r2SCANh predicts that Mg3MnTe4 (P-4m2) has a largest atomic moment of 4.49 μB, a magnetisation of 0.00 T and a lead of parallel spins over the best other order of -32 meV per magnetic atom.
DFT (r2SCAN) gives ScZr2Ga2 (P4/mbm) a largest atomic moment of 0.24 μB, a magnetisation of 0.12 T, a size of the spin polarisation at Fermi level of 48 % and a lead of parallel spins over the best other order of 5 meV per magnetic atom.
r2SCAN+U gives RbK2GdV2O8 (P-3m1) (remark: the magnetic order is undecided) a largest atomic moment of 6.85 μB, a magnetisation of 0.34 T and a lead of parallel spins over the best other order of 0.0 meV per magnetic atom.
DFT (r2SCAN) gives FeNiPt2 (P4/mmm) a largest atomic moment of 3.48 μB, a magnetisation of 1.11 T and a size of the spin polarisation at Fermi level of 52 %.
r2SCAN+U predicts that Sc3CrO6 (R-3) (remark: the magnetic order is undecided) has a largest atomic moment of 2.46 μB, a magnetisation of 0.31 T and a lead of parallel spins over the best other order of -0.2 meV per magnetic atom.
DFT (r2SCAN) gives Cu2NiSnO4 (P2/m) a largest atomic moment of 1.63 μB, a magnetisation of 0.00 T and a lead of parallel spins over the best other order of -6 meV per magnetic atom.
DFT (r2SCAN) predicts that IrF4 (Fdd2) has a largest atomic moment of 0.45 μB, a magnetisation of 0.18 T and a lead of parallel spins over the best other order of 2 meV per magnetic atom.
DFT (r2SCAN) predicts that TiV3 (Fm-3m) (remark: the magnetic order is undecided) has a largest atomic moment of 1.74 μB, a magnetisation of 0.19 T and a size of the spin polarisation at Fermi level of 1 %.
r2SCAN+rVV10 gives Pb2EuI6 (R-3m) (remark: the magnetic order is undecided) a largest atomic moment of 6.93 μB, a magnetisation of 0.21 T and a lead of parallel spins over the best other order of 0.0 meV per magnetic atom.
DFT (r2SCAN) predicts that ScMn2Pd9 (P4/mmm) has a largest atomic moment of 4.18 μB, a magnetisation of 0.00 T, a size of the spin polarisation at Fermi level of 0.00 % and a lead of parallel spins over the best other order of -10 meV per magnetic atom.
Experiment gives Ce3Te4 (I-43d) an ordered moment of 0.66 μB (for Ce, at 1.5 K, by neutron diffraction, on a powder). DFT (r2SCAN) predicts that Ce3Te4 (I-43d) (remark: the magnetic order is undecided) has a largest atomic moment of 1.23 μB, a magnetisation of 0.20 T, a size of the spin polarisation at Fermi level of 98 % and a lead of parallel spins over the best other order of 14 meV per magnetic atom.
Experimentally, ScMn6Sn6 (P6/mmm) has an ordered moment of 2.15 μB (powder, for Mn, 2 K, neutron diffraction). DFT (r2SCAN) predicts that ScMn6Sn6 (P6/mmm) (remark: the magnetic order is undecided) has a largest atomic moment of 3.57 μB, a magnetisation of 0.00 T, a size of the spin polarisation at Fermi level of 0.00 % and a lead of parallel spins over the best other order of -4 meV per magnetic atom.
r2SCANh gives AgCrO4 (P-1) a largest atomic moment of 0.48 μB, a magnetisation of 0.00 T and a lead of parallel spins over the best other order of -15 meV per magnetic atom.
r2SCAN+U+rVV10 gives CdMn2Cl6 (P-31m) (remark: the magnetic order is undecided) a largest atomic moment of 4.51 μB, a magnetisation of 0.00 T and a lead of parallel spins over the best other order of 0.0 meV per magnetic atom.
r2SCAN+rVV10 gives K2Cr3Te6 (C2/m) (remark: the magnetic order is undecided) a largest atomic moment of 3.12 μB, a magnetisation of 0.30 T, a size of the spin polarisation at Fermi level of 36 % and a lead of parallel spins over the best other order of 1 meV per magnetic atom.
DFT (r2SCAN) gives Ba5Co5O14 (P-3m1) a largest atomic moment of 2.78 μB, a magnetisation of 0.39 T and a lead of parallel spins over the best other order of 1 meV per magnetic atom.